First-principles data

Task: estimate the HSE06 result for cubic Pd₂ZrIn (Fm-3m, No. 225).
Answer: atomic volume 18 Å^3/atom

Task: estimate the RPBE result for orthorhombic perovskite sodium trifluoromanganate.
Answer: atomic volume 14 Å^3/atom
In experiments on it, the volume is 12.76 Å³/atom (diffraction).

Task: estimate the PBE0 result for tetragonal CsAg₅Te₃ (P4₂/mnm, No. 136) (cell and ions relaxed in r2SCAN+rVV10).
Answer: calculated smallest valence-to-conduction band separation at the same k-point 1.15 eV

Task: estimate the LDA result for fcc Ir (Fm-3m).
Answer: K_0 408 GPa
As measured, it has a bulk modulus of 355 GPa (fcc).

Task: estimate the revTPSS result for spinel Er₂CdS₄ (remark: 4f levels left out).
Answer: calculated energy gap 1.2 eV
Measurements on it find a band gap of 1.8 eV (spinel).

Task: estimate the HSEsol result for RbCuZrSe3 (Cmcm).
Answer: atomic volume 25 Å^3/atom

Q: What does BLYP give for cubic CeOs₄P₁₂ (Im-3, No. 204)?
A: The ΔH_f is -0.5 eV atom⁻¹.

Task: estimate the MACE-MPA-0 (a learned potential that was trained on PBE), at its own relaxed structure and not DFT's result for hexagonal lanthanum(III) bromide (P6₃/m, No. 176).
Answer: ΔH_f -2.0 eV atom⁻¹
Measurements on LaBr3 (P63/m) find a formation enthalpy of -904.3 kJ/mol (298.15 K, quoted from Cordfunke and Konings' critical assessment).

Task: estimate the LDA result for brucite Mg(OH)2 (P-3m1).
Answer: atomic volume 7 Å^3/atom
Measurements on Mg(OH)2 (P-3m1) find a volume of 8.15 Å³/atom (diffraction).

Q: What does HISS give for tetragonal Sr₃Cu₂Sc₂O₅S₂ (I4/mmm, No. 139) (with r2SCAN cell and atomic positions)?
A: The calculated smallest valence-to-conduction band separation at the same k-point is 3.72 eV.
Experiment gives it a band gap of 3.14 eV (undoped).

Q: What does LAK give for niobium tin carbide MAX phase (P6₃/mmc, No. 194)?
A: The a-axis lattice constant is 3.299 Å and the c lattice constant is 13.964 Å.
In the lab, Nb2SnC (P63/mmc) shows a = 3.241, c = 13.802 Å.

Q: What does r²SCAN+rVV10 give for Ce3Ga3Ge2O10S3 (P-62c)?
A: The ΔH_f is -2.4 eV atom⁻¹.